Ir2CdGa [P4/mmm, tetragonal] / mBEEF / density of states within about 0.2 eV of the Fermi energy: 0.352 states/eV per atom / average electron speed at the Fermi level: 7.071 10⁵ m/s
Ga2Se3 [Pbcn, orthorhombic] / DFT (PBEsol) / mean atomic volume: 20.6 Å^3/atom; vs experiment: Ga2Se3 (Cc): volume = 24.56 Å³/atom (diffraction)
InGa7Se6S2 [P3m1, trigonal], under uniaxial strain of +2% in the [11-20] direction / HSE06+D3(BJ) / theoretical lowest direct band-gap energy E_dir: 1.569 eV / E_strain: 2.649 meV/atom / axial stress under uniaxial loading (tensile positive): 1.790 GPa
Cs2HgSe [Fm-3m, cubic] / hybrid DFT (HSE06) / theoretical band gap: 2.40 eV